Calculated properties

With r2SCAN meta-GGA, we obtain for a two-dimensional structure of 1T-PtSSe (3-layer) (remark: doubtful) an electron affinity of 5.83 eV.

With r2SCAN+D3(BJ), we obtain for a sheet of MgCl2 (space group Pmma) (1 layer) a cleaving energy of 0.20 J m-2.

Calculations on a two-dimensional structure of HfPtSSe3 (space group Pm) (1 monolayer) with HSE06 hybrid DFT yield a calculated VBM–CBM gap of 1.22 eV.

With DFT (PBEsol), we obtain for alpha-Sn (space group Fd-3m) an electronic DOS in a window of about ±0.4 eV centered on the Fermi energy of 0.088 states/eV per atom.

Calculations on a Bi-on-Se substitution (BiSe) (site 2 of 7) in W4SSe7 (space group P3m1) (substituted fraction x = 1/21) with revTPSS (remark: doubtful: the moment doesn't fit the electron count, so bands are partly filled on this k-mesh) yield a M_tot per cell of 0.624 μ_B and a largest local spin magnetic moment μ_spin of 0.110 μ_B.

With DFT (PBEsol), we obtain for the (100) TiTaGe2Si2 surface (space group C2) (8.5 Å slab) a surface energy σ of 1.91 J m-2.

Experimentally, bulk GaAs (zincblende, F-43m) has a band gap of 1.42 eV (297 K, earlier measurement quoted from literature). With r2SCAN meta-GGA, we obtain for the (110) GaAs surface (18.3 Å slab) a calculated smallest valence-to-conduction band gap at the same k-point of 1.021 eV.

When Sb2Te3 (R-3m) is measured, the hole mass is 0.34 m_e (300 K). Calculations on Sb2Te3 (space group Pnma) with PBE+D3(BJ) (remark: doubtful) yield a harmonic average of the effective mass of holes over crystal directions of 1.282 m₀.

Calculations on the (11-20) InGaSe3 surface (space group R3c) (10.2 Å slab) with r2SCAN meta-GGA yield a valence band maximum below the vacuum level of 6.17 eV.

With PW91, we obtain for Cs3Rb5Pb2Cl12 (space group R32) (remark: doubtful: it includes the strain energy of another functional's geometry) an excess enthalpy over a mechanical mixture of R-3c Cs4PbCl6 and R-3c Rb4PbCl6 of -1.459 meV atom⁻¹.

Calculations on the (101) surface of BaMn2As2 (space group I4/mmm) (3.7 Å film) with AM05 (remark: not the ground state) yield a net spin moment of 1.35 Bohr magnetons per atom.

Calculations on a two-dimensional structure of MoSSe with revTPSS (remark: doubtful) yield a valence band maximum below the vacuum level of 5.34 eV.

Calculations on ZrSn3S8 (space group P-3m1) with HSE06 hybrid DFT yield a calculated VBM–CBM gap of 1.46 eV.

Calculations on InGaAlPAs2 (space group Cc) with DFT (PBEsol) yield a ρ of 4.625 g/cc, a mean distance to the closest neighbouring atom of 2.429 angstrom, a length of lattice vector a of 7.004 angstrom, a b of 12.18 angstrom, a cell length c of 6.994 angstrom and a conventional unit-cell parameter β of 109.2 degrees.

With r2SCAN+D3(BJ), we obtain for a sheet of AuBr (space group P42/ncm) (3 layers) (remark: doubtful) a mean distance to the closest neighbouring atom of 2.475 angstrom, a geometric thickness (center to center of the outermost atoms) of 16.51 angstrom and an average interlayer distance d of 6.258 angstrom.

With DFT-LDA, we obtain for Cu5Ag3 (space group I4/mmm) (remark: doubtful: the cell and its end members may not have kept one structure) an alloy formation energy referenced to the Fm-3m phases of silver and copper of 105.2 meV atom⁻¹.

Calculations on a C-on-N substitution (CN) (next to 3 Mg and 2 Sn) in MgSnN2 (space group P-6m2) (substituted fraction x = 1/16) with DFT (PBEsol) (remark: doubtful) yield an electronic DOS in a window of about ±0.4 eV centered on the Fermi energy of 0.174 states/eV per atom.

With PBE+D3(BJ), we obtain for β-PbO (space group Pbcm) an effective mass of electrons of 0.32 m₀.

With DFT (PBEsol), we obtain for the (100) surface of WCoSi (space group Pnma) (6.0 Å film) an electronic DOS in a window of about ±0.2 eV centered on the Fermi energy of 0.712 states/eV per atom.

Calculations on Hf3Zr2S9Se (space group Cm) with DFT-LDA (remark: doubtful: it includes the strain energy of another functional's geometry) yield an enthalpy of formation of -1.76 eV atom⁻¹.

Calculations on Ga substituting for Ge (site 2 of 4) in Ge2Si3 (space group Imm2) (1 in 12) with DFT-LDA yield a calculated occupied-unoccupied gap of 0.000 eV.

Calculations on a two-dimensional structure of BiTeI (space group P6_3mc) (1 monolayer) with PBE+D3(BJ) yield a cleaving energy of 0.30 J m-2.

Calculations on Hf3TiC4 (space group Cmmm) with optB88-vdW yield an electronic DOS in a window of about ±0.4 eV centered on the Fermi energy of 0.151 states/eV per atom.

With HSE06@PBE, we obtain for the (11-20) surface of BiGaO3 (space group R3c) (11.0 Å film) a valence band maximum below the vacuum level of 7.33 eV.

With DFT (PBEsol), we obtain for a (110) film of NiFe (about 9 Å thick ({100} on the underlying cubic axes), with Ru for the outermost Fe) a work function of 4.98 eV.

Calculations on a S-on-As substitution (SAs) (site 3 of 3) in Al6PAs3Sb2 (space group P1) (substituted fraction x = 1/6) with PBEsol0 (remark: doubtful) yield a M_tot per cell of 0.005 μ_B and a largest local spin magnetic moment μ_spin of 0.004 μ_B.

With DFT-LDA, we obtain for a two-dimensional structure of InBr (space group Cmcm) (2-layer) a cleaving energy of 0.38 J m-2.

With DFT (PBEsol), we obtain for the (10-11) 3R-CaSi2 surface (space group R-3m) (6.5 Å slab) a mean distance to the closest neighbouring atom of 2.563 angstrom, a height difference between the highest and lowest nuclei in the film of 4.173 angstrom and a smallest interatomic separation of 2.361 angstrom.

With r2SCAN meta-GGA, we obtain for TlInPb2I6 (space group Amm2) a volume of 42.0 A^3/atom.

With DFT (PBEsol), we obtain for the (11-20) Ba2CaF6 surface (space group P-3m1) (4.2 Å slab) a mean distance to the closest neighbouring atom of 2.359 angstrom, a height difference between the highest and lowest nuclei in the film of 2.233 angstrom and a smallest interatomic separation of 2.238 angstrom.

In the lab, Ta2O5 (Pmmm) shows a volume of 12.73 Å³/atom (diffraction). Calculations on Ta2O5 (space group Pmmn) with DFT (PBEsol) yield a volume of 13.8 A^3/atom.

With r2SCAN+D3(BJ), we obtain for Ta2W2Se7Te (space group P1) an electronic DOS in a window of about ±0.4 eV centered on the Fermi energy of 0.444 states/eV per atom.